LiCu2BP2O8(OH)2 (P212121): calculated and measured properties

Volume: calculated: r2SCAN meta-GGA 10.23 Å³/atom; r²SCAN+U 10.22 Å³/atom | experiment: 10.24 Å³/atom (296 K, diffraction)